Calculated properties

tetragonal MgZnBe₂Se₄ in I-4 was studied in r²SCAN+rVV10, where its mean atomic volume equals 20.4 A^3/atom. Within r²SCAN+rVV10, hexagonal Ni₆HgIn in P-6m2 is found to have a mean atomic volume of 12.6 A^3/atom. Within r2SCAN, trigonal CuTi₃S₆ in P-31m is found to have a mean atomic volume of 17.6 A^3/atom. Within PBEsol, NaCl-type tin selenide is found to have a mean atomic volume of 26.3 A^3/atom. Measurements on it find a volume of 27.27 Å³/atom (diffraction).